Crystal, Symmetry, Case, Theory, Remark, Result, measured
TiTaNb₂Ni₈ intermetallic, "R3m, rhombohedral", -, PET-OMat-S (machine-learned potential), -, bulk modulus B0 196 GPa, -
SnHgSeTe, Pm, -0.8% biaxial strain in the (100) plane, rVV10, -, a 4.373 Å; b 4.295 Å; lattice parameter c 12.43 Å; mass density 7.481 g/cm3; ⟨dNN⟩ 2.953 Å; minimum distance from Te to its nearest neighbors 3.024 Å, -
AgCu₂Sn intermetallic, "F4̄3m, cubic", -, MACE-MPA-0 (machine-learned potential), -, E_f 0.1 eV per atom, -
PbGa2O4, Cc, -1.5% biaxial strain in the (001) plane, DFT (PBE), -, elastic strain energy 3.134 meV per atom; direction-averaged in-plane stress σip (positive for tension) -1.927 GPa, -
8H-zinc sulfide, "P6₃mc, hexagonal", "uniaxial [0001] strain of +1.5%, laterally clamped", HSE06@PBE, -, computed electronic band gap 3.1 eV, "unstrained ZnS (8H, P63mc): band gap 3.83 eV"
lead hafnium tin oxide Pb₂HfSnO₆, "I4mm, tetragonal", at 6 GPa, mBJ, -, average electron effective mass 0.36 mₑ, -
FeNi₂Cu intermetallic, "R3m, rhombohedral", -, EAM (force field), -, lowest optical-branch frequency at the BZ center (negative for an imaginary mode) 82.95 cm^-1, -
B₂CLi₂Y, "I4/mmm, tetragonal", -, DFT (PBE), -, volume per atom 13 Å^3/atom, -
NiRu₂Zn intermetallic, "P4/mmm, tetragonal", -, revPBE, -, lowest optical-branch frequency at the BZ center (negative for an imaginary mode) 118.0 cm^-1, -
potassium silver aluminum fluoride KAgAlF₅, "Pmmm, orthorhombic", sheared by +1.12% between the [001] and [100] axes, DFT (PBE), doubtful, orientationally averaged effective hole mass (harmonic average) 4.978 mₑ, -
GeSnO4, P-4m2, -, rigid-ion Morse (force field), -, volume per atom 11 Å^3/atom, -
trigonal tellurium, -, under biaxial strain of +0.5% in the (101̄0) plane, PBE+D3(BJ), without LO-TO splitting, highest Γ-point phonon frequency 126 cm^-1, "unstrained Te (hexagonal (trigonal) tellurium, P3121): highest zone-centre phonon 141.1 cm⁻¹ (Raman)"